PtAgCu3 (space group I4mm); GGA-PBEsol; density of states within about 0.4 eV of the Fermi energy: 0.376 states/eV per atom
Co2PtNi2Al5 (space group P4mm), point defect V(Al)× (next to 5 Al, 4 Co and 4 Pt), 40-atom supercell, elemental reference states; r²SCAN; E_f: 2.1 eV
SrRhCoO6 (space group P312), point defect Co(i)×, 27-atom supercell, elemental reference states; GGA-PBEsol; E_f: -3.5 eV
Hf3V2Se10 (space group P-1); rVV10; a-axis lattice constant: 3.663 angstrom; unit-cell parameter b: 8.844 angstrom; cell length c: 11.48 angstrom
RbKAuP (space group Ama2), S substituting for P, 1 in 8; GGA-PBEsol; energy of substitution: -0.2 eV
AgAlSeS (space group I212121); optB86b-vdW; ΔE_f: -0.7 eV/atom
Ti3Nb2Al2C3 (space group R-3m), point defect N(i)×, 40-atom host supercell; r²SCAN; max. displacement of host atoms: 0.204 angstrom
NbMoRuC (space group P-6m2); HSE; density of states within about 0.2 eV of the Fermi energy: 0.482 states/eV per atom
CsRbAuCl (space group R3m), (11-20) surface, 12.0 Å film; vdW-DF-cx (remark: doubtful: it includes the strain energy of another functional's geometry); specific surface energy: 0.3 J m⁻²
(010) Ba2IrPdIn4 surface (space group Amm2), t_film = 6.8 Å; r²SCAN; E_vac − E_F: 3.0 eV
Y2HfPt3Si4 (space group P-4m2), point defect V(Pt)× (8-fold site), 30-atom host supercell; r²SCAN; average outward displacement of the defect's nearest neighbors: 0.004 angstrom; max. displacement of host atoms: 0.105 angstrom
scheelite-type CaMoO4 (space group I41/a); HSE06@PBE; computed smallest valence-to-conduction band gap at the same k-point: 5.234 eV; vs experimental value: band gap 4.5 eV (tetragonal scheelite, single crystal, optical absorption)